* Rb₂LiAlF₆ (rubidium lithium aluminum fluoride) (space group R3̄m, rhombohedral): DFT-r2SCAN crystal density 3.87 g/cc, E_hull (compound itself excluded from the hull) 13 meV per atom, crystal binding energy relative to isolated atoms 4.65 eV/atom
* ThCr2Si2-type SrCo₂P₂: r²SCAN+rVV10 (remark: the magnetic order is undecided) magnetization M 0.22 μB per atom
* KAs₂O₃I (space group R3m, rhombohedral): DFT-HSE06 calculated min. direct gap 4.66 eV
* Ca₂PdBr₆ (calcium palladium bromide) (space group C2/m, monoclinic): r²SCAN+rVV10 heat of formation -1.53 eV/atom
* Hg₃GaOF₇ (space group P3m1, trigonal): r²SCAN+D4 V/N 15.3 Å^3/atom
* intermetallic Hf₆PbSn (space group Pm3̄, cubic): DFT-PBEsol magnetization M 0.00 μB per atom
* Ta2Si (space group I4/mcm): r²SCAN+rVV10, from the optical spectrum free-carrier plasma frequency ω_p 3.66 eV
* InSbSi2Te6 (space group R3): r²SCAN+rVV10 V/N 31.7 Å^3/atom
* scheelite-type yttrium orthoarsenate (space group I4₁/a, tetragonal): DFT-HSE06 calculated E_gap 6.14 eV
* InTiO3 (space group P-31m): DFT-r2SCAN magnetization M 0.00 μB per atom
* CaBr₂O₄ (space group C2/m, monoclinic): DFT-HSE06 calculated min. direct gap 2.88 eV
* rhodium(IV) oxide (space group P4₂/mnm, tetragonal): DFT-PBEsol heat of formation -0.90 eV/atom [experimental value: formation enthalpy -0.846 eV per atom (extrapolated from measurements at 850 to 1,050 K, at 298 K, from a solid-state electrochemical cell's emf)]
* Na₂MgGeS₄ (space group I4̄, tetragonal): DFT-HSE06 calculated min. direct gap 3.87 eV
* Y(SeO₃)F (space group P2₁/m, monoclinic): DFT-HSE06 ε_∞ 2.68, wavenumber of the lowest optical phonon at the Γ point 52 cm^-1, frequency of the highest optical mode at the Γ point (LO–TO splitting included) 932 cm^-1
* BaCaNI (space group R3̄m, rhombohedral): DFT-HSE06 calculated E_gap 2.23 eV
* ordered CsCl₀.₅Br₀.₅O₂ (space group I4̄2m, tetragonal): DFT-r2SCAN crystal density 3.45 g/cc, E_hull (compound itself excluded from the hull) 95 meV per atom, crystal binding energy relative to isolated atoms 2.88 eV/atom